Q: What does r²SCAN+rVV10 give for Sr2(O2)F2 (C2/m, no. 12)?
A: The bulk modulus B_0 is 80 GPa.

Q: What does r²SCAN give for Zr2S (Pnnm, no. 58)?
A: The mean atomic volume is 18.7 A^3/atom.

Task: estimate the r²SCAN result for MgAl2S4 (I-4).
Answer: mean atomic volume 22.1 A^3/atom
Measurements on MgAl2S4 (Pnma) find a volume of 19.10 Å³/atom (diffraction).

Q: What does r²SCAN give for Na10O3Cl4 (I4/mmm)?
A: The net magnetic moment μ is 0.00 Bohr magnetons per atom.

Task: estimate the r²SCAN result for Ni5Si3 (P63/mcm, no. 193).
Answer: bulk modulus B_0 188 GPa

Task: estimate the r²SCAN result for YFe4Si2 (Pnnm, no. 58).
Answer: mass density 6.14 g/cc, E_hull (compound itself excluded from the hull) 31 meV atom⁻¹, atomisation energy per atom 4.98 eV/atom and N(E_F) 0.42 per eV per atom

Task: estimate the r²SCAN result for CuAl2-type Ta2Ni (301) (spin polarization neglected).
Answer: electron work function 4.03 eV

Q: What does r²SCAN give for Ru2MnSn (Fm-3m, no. 225)?
A: The net magnetic moment μ is 0.00 Bohr magnetons per atom.

Q: What does G0W0 with spin-orbit coupling give for SbSiTe3 (R-3, no. 148)?
A: The calculated energy gap is 0.79 eV.
Measurements on SbSiTe3 (R-3) find a band gap of 0.6 eV (powder, optical absorption edge).

Q: What does r²SCAN give for CaFe2As2 (103) (I4/mmm, no. 139)?
A: The electron work function is 3.99 eV.
In experiments on CaFe2As2 (122-type iron arsenide, I4/mmm), the work function is 2.7 eV ((001) face, photoemission spectroscopy).

Q: What does r²SCAN give for V3Si2O8 (P21/c, no. 14) (remark: the magnetic order is undecided)?
A: The net magnetic moment μ is 0.54 Bohr magnetons per atom.

Task: estimate the r²SCAN result for Cr2TiSe4 (Cm, no. 8).
Answer: formation energy from the elements -0.99 eV/atom

Task: estimate the r²SCAN+rVV10 result for SeI2 (110) (P42/mnm, no. 136).
Answer: ionization energy 5.50 eV

Q: What does r²SCAN+rVV10 give for SiI2Br (211) (Pnma, no. 62)?
A: The surface energy σ is 0.12 J/m².

Task: estimate the r²SCAN result for LiCaH3 (R-3c).
Answer: formation energy from the elements -0.57 eV/atom

Q: What does r²SCAN give for MgNb2B6 (P6/mmm, no. 191)?
A: The bulk modulus B_0 is 226 GPa.

Task: estimate the r²SCAN result for V3CSb (Cmcm, no. 63).
Answer: G-modulus 78 GPa and modulus of elasticity in tension 194 GPa

Q: What does r²SCAN give for LiFe6Ge5 (R-3m, no. 166)?
A: The G-modulus is 73 GPa and the modulus of elasticity in tension is 180 GPa.

Q: What does r²SCAN give for CuNi3O6 (P-1, no. 2)?
A: The G-modulus is 48 GPa and the modulus of elasticity in tension is 125 GPa.

Task: estimate the HSE result for CaAl2O(BO3)2 (R-3c, no. 167).
Answer: calculated energy gap 6.59 eV

Task: estimate the r²SCAN+rVV10 result for Bi2O2(SO3) (P1, no. 1).
Answer: G-modulus 36 GPa and modulus of elasticity in tension 89 GPa

Task: estimate the r²SCAN result for Fe5Al4Si (P4/mmm, no. 123) (spin polarization neglected).
Answer: formation energy from the elements -0.14 eV/atom

Q: What does AFQMC on cohesion (with the RPA's size correction) give for Mg2InSbN4 (Pmn21, no. 31)?
A: The cohesive energy from auxiliary-field quantum Monte Carlo is 3.939 eV/atom and the relative correlation contribution to the cohesive energy is 54 %.

Task: estimate the r²SCAN result for Fe3Pd4Cu (P4/mmm).
Answer: net magnetic moment μ 1.38 Bohr magnetons per atom

Task: estimate the r²SCAN result for HfMnGe (Pnma, no. 62).
Answer: net magnetic moment μ 0.00 Bohr magnetons per atom

Q: What does r²SCAN give for Ti5Fe3 (Immm, no. 71)?
A: The calculated energy gap is 0.00 eV.

Q: What does r²SCAN give for CaTaN2 (10-14) (R-3m, no. 166)?
A: The surface energy σ is 0.98 J/m².

Task: estimate the HSE result for (SeOF3)(AsF6) (Pnma, no. 62).
Answer: calculated direct band gap 4.62 eV

Task: estimate the spin-polarised G0W0 from HSE06 result for MgV4O10 (P-1).
Answer: energy of the lowest unoccupied d state relative to the CBM (G0W0 on HSE06) 0.00 eV

Task: estimate the r²SCAN result for BiNi4O8 (R-3m, no. 166).
Answer: mass density 5.99 g/cc and atomisation energy per atom 4.37 eV/atom

Q: What does r²SCAN+U give for BaCoO2 (P3121, no. 152)?
A: The bulk modulus B_0 is 91 GPa.

Task: estimate the r²SCAN+rVV10 result for Ge3Se2S (C2/m, no. 12).
Answer: mean atomic volume 21.0 A^3/atom